{"formula": "InGa₃SbAs₃", "sg": "Amm2", "xc": "SevenNet-l3i5 (machine-learned potential)", "remark": "without LO-TO splitting", "highest optical phonon frequency at Γ [cm⁻¹]": 214}
{"formula": "MnIn₂S₂Se₂", "sg": "P1", "xc": "DFT (PBEsol)", "hole effective mass mh* harmonically averaged over directions [mₑ]": 0.334, "polycrystalline shear modulus in the Voigt-Reuss-Hill approximation [GPa]": 15.32, "Hill-averaged Young's modulus [GPa]": 39.36, "maximum spin magnetic moment on a single atom [Bohr magnetons]": 4.098, "Voigt-Reuss-Hill Poisson ratio ν_VRH": 0.285, "longitudinal sound velocity vl (polycrystalline) [km s⁻¹]": 3.286}
{"formula": "MnCo₅Pt₂", "sg": "I4/mmm", "xc": "MACE-MPA-0 (machine-learned potential)", "formation energy per atom [eV atom⁻¹]": -0.08}
{"formula": "Sn2TaNbO7", "sg": "Cm", "xc": "r2SCAN meta-GGA", "⟨ε∞⟩": 5.672, "static refractive index n(0) averaged over directions": 2.382}
{"formula": "Ga₅AgS₈", "sg": "F4̄3m", "xc": "DFT (PBEsol)", "polycrystalline shear modulus in the Voigt-Reuss-Hill approximation [GPa]": 20.62, "Hill-averaged Young's modulus [GPa]": 57.21, "C11 [GPa]": 91.72, "C12 [GPa]": 80.89, "C44 [GPa]": 45.95, "Voigt-Reuss-Hill Poisson ratio ν_VRH": 0.387}
{"formula": "ZrSiO4", "sg": "P63mc", "xc": "SCAN", "calculated Eg [eV]": 5.41, "observed": "ZrSiO4 (body-centred tetragonal, I41/amd): band gap 6.5 eV (approximate)"}
{"formula": "Pb₆SnS₇", "sg": "R3̄m", "xc": "DFT (PBEsol)", "polycrystalline shear modulus in the Voigt-Reuss-Hill approximation [GPa]": 33.15, "Hill-averaged Young's modulus [GPa]": 83.92, "C11 [GPa]": 101.7, "C12 [GPa]": 30.81, "C13 [GPa]": 46.44, "C33 [GPa]": 86.32}
{"formula": "SnCSi", "sg": "P3̄m1", "xc": "MACE-MPA-0 (machine-learned potential)", "V/N [A^3/atom]": 17.5}
{"formula": "YPdAl₅", "sg": "P4/mmm", "xc": "r2SCAN meta-GGA", "density of states within about 0.2 eV of the Fermi energy [states/eV per atom]": 0.286}
{"formula": "La2AsSb", "sg": "P4/mmm", "xc": "PET-OMat-S (machine-learned potential)", "remark": "without LO-TO splitting", "highest optical phonon frequency at Γ [cm⁻¹]": 145}
{"formula": "Cd₂Zr₃O₈", "sg": "C2/m", "case": "-2.4% uniaxial strain along [001], other dimensions held", "xc": "DFT (PBEsol)", "static relative permittivity": 17.7}
{"formula": "GaSc₄N₅", "sg": "Imm2", "xc": "r2SCAN meta-GGA", "remark": "without LO-TO splitting", "highest optical phonon frequency at Γ [cm⁻¹]": 661}
{"formula": "Nb₂RuN", "sg": "P6̄m2", "xc": "PET-OMat-S (machine-learned potential)", "polycrystalline shear modulus in the Voigt-Reuss-Hill approximation [GPa]": 62.64, "Hill-averaged Young's modulus [GPa]": 173.1, "C11 [GPa]": 330.0, "C12 [GPa]": 183.4, "C13 [GPa]": 176.7, "C33 [GPa]": 485.8}
{"formula": "KGaGeSe3S", "sg": "P1", "xc": "HSE06 hybrid DFT", "polycrystalline shear modulus in the Voigt-Reuss-Hill approximation [GPa]": 11.78, "Hill-averaged Young's modulus [GPa]": 29.75, "maximum phonon frequency at Γ (simulation cell) [cm⁻¹]": 381.0, "enthalpy of mixing ΔH_mix from the I4̄ end members KGaGeS₄ and KGaGeSe₄ [meV per atom]": 2.274, "Voigt-Reuss-Hill Poisson ratio ν_VRH": 0.263, "longitudinal sound velocity vl (polycrystalline) [km s⁻¹]": 3.173}
{"formula": "Rh₄IrPtCu₆", "sg": "Cm", "xc": "DFT (PBEsol)", "B0 [GPa]": 227}
{"formula": "Ba₃NiO₄", "sg": "R3̄c", "case": "+1.2% uniaxial strain along [11-20]", "xc": "r2SCAN meta-GGA", "V/N [A^3/atom]": 18.5}
{"formula": "In2AlGaB2N6", "sg": "P1", "xc": "DFT (PBEsol)", "remark": "without LO-TO splitting", "highest optical phonon frequency at Γ [cm⁻¹]": 1277}
{"formula": "IrRh", "sg": "R3̄m", "xc": "HSE06 hybrid DFT", "calculated Eg [eV]": 0.00}
{"formula": "chalcopyrite magnesium germanium diarsenide", "case": "at 1.5 GPa", "xc": "DFT (PBEsol)", "remark": "without LO-TO splitting", "highest optical phonon frequency at Γ [cm⁻¹]": 299}
{"formula": "AuCuHgSnS₄", "sg": "I4̄", "xc": "MACE-MPA-0 (machine-learned potential)", "formation energy per atom [eV atom⁻¹]": -0.20}
{"formula": "YTiIrZn", "sg": "F4̄3m", "case": "on the lattice of YScIrZn", "xc": "r2SCAN meta-GGA", "mean NN distance [Å]": 2.922, "Ti-site bond length averaged over the 8 nearest neighbours [Å]": 2.922}
{"formula": "ZnGaAl", "sg": "F4̄3m", "xc": "SevenNet-0 (machine-learned potential)", "longitudinal sound velocity vl (polycrystalline) [km s⁻¹]": 3.915, "shear sound speed (polycrystalline) [km s⁻¹]": 1.544, "Debye temperature from elastic constants [K]": 198.3}
{"formula": "Lu₂Ni₂Te", "sg": "P6̄m2", "xc": "r2SCAN meta-GGA", "V/N [A^3/atom]": 21.0}
{"formula": "Co2ZnPb", "sg": "Immm", "xc": "HSE06 hybrid DFT", "calculated Eg [eV]": 0.00}
{"formula": "NiCu2", "sg": "I4/mmm", "case": "-2.4% uniaxial strain along [110]", "xc": "MEAM (force field)", "remark": "without LO-TO splitting", "highest optical phonon frequency at Γ [cm⁻¹]": 243}
{"formula": "In₂GaAlSb₄", "sg": "Amm2", "xc": "PET-OMAD-S (machine-learned potential)", "polycrystalline shear modulus in the Voigt-Reuss-Hill approximation [GPa]": 23.11, "Hill-averaged Young's modulus [GPa]": 59.01, "Voigt-Reuss-Hill Poisson ratio ν_VRH": 0.277, "empirically predicted hardness HV [GPa]": 3.489, "longitudinal sound velocity vl (polycrystalline) [km s⁻¹]": 3.745, "shear sound speed (polycrystalline) [km s⁻¹]": 2.080}
{"formula": "InGaN₂", "sg": "P4̄m2", "case": "at 5 GPa", "xc": "r2SCAN meta-GGA", "V/N [A^3/atom]": 13.0}
{"formula": "H₃SBr", "sg": "R3m", "case": "+1.5% uniaxial strain along [1-100]", "xc": "optB88-vdW", "total energy per atom referenced to zero strain [meV per atom]": 0.259, "uniaxial stress σ (positive in tension) [GPa]": 0.366}
{"formula": "Cs₂NaRhCl₆", "sg": "P3̄m1", "xc": "r2SCAN meta-GGA", "formation energy per atom [eV atom⁻¹]": -1.74}
{"formula": "Sn₇C", "sg": "Amm2", "xc": "HSE06 hybrid DFT", "remark": "without LO-TO splitting", "highest optical phonon frequency at Γ [cm⁻¹]": 474}
{"formula": "Pb3Zn2SeSTe3", "sg": "Cm", "xc": "MACE-MPA-0 (machine-learned potential)", "V/N [A^3/atom]": 33.3}
{"formula": "ScSb", "sg": "P63/mmc", "xc": "TM", "V/N [A^3/atom]": 30.8, "observed": "ScSb (Fm-3m): volume 25.14 Å³/atom (diffraction)"}